DFT results

Calculations on PaZn3 [P6_3/mmc, no. 194] with r2SCAN yield a bulk resistivity at room temperature of 54.8 uOhm cm.

With r2SCAN, we obtain for ZrTaTcOs [F-43m, no. 216] a bulk resistivity at room temperature of 6.5 uOhm cm.

With PBEsol, we obtain for CaPd2Zn3 [P6/mmm, no. 191] a bulk resistivity at room temperature of 9.8 uOhm cm.

Calculations on YAuSiH [P-3m1, no. 164] with PBEsol yield a bulk resistivity at room temperature of 35.2 uOhm cm.

Calculations on CrB-type HfPt with r2SCAN yield a bulk resistivity at room temperature of 19.9 uOhm cm.

Calculations on YScSb2 [P4/mmm, no. 123] with r2SCAN yield a bulk resistivity at room temperature of 25.3 uOhm cm.

With r2SCAN, we obtain for CoNiSnSb [P3m1] a bulk resistivity at room temperature of 9.3 uOhm cm.

Calculations on La3SiBr3 [Pm-3m, no. 221] with r2SCAN yield a bulk resistivity at room temperature of 42.0 uOhm cm.

With PBEsol, we obtain for ThRu2Si2 [I4/mmm, no. 139] a bulk resistivity at room temperature of 18.8 uOhm cm.

Calculations on HfGeTe [P4/nmm] with r2SCAN yield a bulk resistivity at room temperature of 27.4 uOhm cm.

Calculations on CsCl-type MgRh with PBEsol yield a bulk resistivity at room temperature of 5.1 uOhm cm.

Calculations on PtGaO2 [R-3m, no. 166] with r2SCAN yield a bulk resistivity at room temperature of 6.0 uOhm cm.

Calculations on nickel monoaluminide (NiAl) [P2_13, no. 198] with r2SCAN yield a bulk resistivity at room temperature of 22.4 uOhm cm. Experimentally, NiAl (Pm-3m) has a resistivity of 9.3 μΩ cm (300 K).

With r2SCAN, we obtain for ScNiAl5 [P4/mmm, no. 123] a bulk resistivity at room temperature of 9.7 uOhm cm.

With PBEsol, we obtain for ThPaPt4 [I4mm, no. 107] a bulk resistivity at room temperature of 7.4 uOhm cm.

With r2SCAN, we obtain for HfZnGaAl [Pmmm] a bulk resistivity at room temperature of 7.2 uOhm cm.

With PBEsol, we obtain for Ti2PTe2 [R-3m] a bulk resistivity at room temperature of 43.6 uOhm cm. Experimentally, it has a resistivity of 114 μΩ cm (rhombohedral tetradymite type, single crystal, in the basal plane, 300 K, four-point ac resistivity).

With PBEsol, we obtain for Zr5Pb3O [P63/mcm] a bulk resistivity at room temperature of 61.9 uOhm cm.

Calculations on MgPd3H [Pm-3m, no. 221] with r2SCAN yield a bulk resistivity at room temperature of 29.1 uOhm cm.

With r2SCAN, we obtain for Li2Pt3 [R-3m, no. 166] a bulk resistivity at room temperature of 5.2 uOhm cm.

Calculations on Li2PtAg2 [R-3m, no. 166] with r2SCAN yield a bulk resistivity at room temperature of 4.1 uOhm cm.

Calculations on ZrAl3-type Pd3In [I4/mmm, no. 139] with r2SCAN yield a bulk resistivity at room temperature of 8.6 uOhm cm.

Calculations on NbTc2Ge [Cmcm] with r2SCAN yield a bulk resistivity at room temperature of 42.0 uOhm cm.

With PBEsol, we obtain for Li3Tl [Fm-3m] a bulk resistivity at room temperature of 15.0 uOhm cm.